Simulation summary

crystal & symmetry & system & functional & result & experiment \\
\hline
B19 WIr & Pmma & +1.6% biaxial strain in the (001) plane & HSE06 & mean atomic volume 15.1 A^3/atom & unstrained WIr (Pmma): volume 14.78 Å³/atom (diffraction) \\
Re2MoS5Se & Cm & - & rVV10 & mean atomic volume 19.0 A^3/atom & - \\
rhombohedral ordered SrS0.5Te0.5 & R-3m & - & M06-SX & computed smallest direct gap 3.117 eV & - \\
cubic SnF3 & Fm-3m & - & PET-MAD-S 1.6 (machine-learned potential) & ΔEf -2.57 eV/atom & - \\
Ag2CuPSe4 & I-4 & - & MS-PBEl & ΔEf -0.06 eV/atom & - \\
rocksalt magnesium selenide & Fm-3m & - & LDA & computed band-gap energy 1.72 eV & MgSe (zincblende, F-43m): band gap 4.0 eV \\
cubic K2ZrTeO6 & Fm-3m & - & PBEsol & low-frequency dielectric constant 18.0 & - \\
D019 Fe3Sn & - & -1.2% biaxial strain in the (0001) plane & PBEsol & net spin moment 1.62 μ_B/atom & Fe3Sn (P63/mmc): net moment 1.7 μB/atom (at 2 K, by SQUID magnetometry, on a single crystal) \\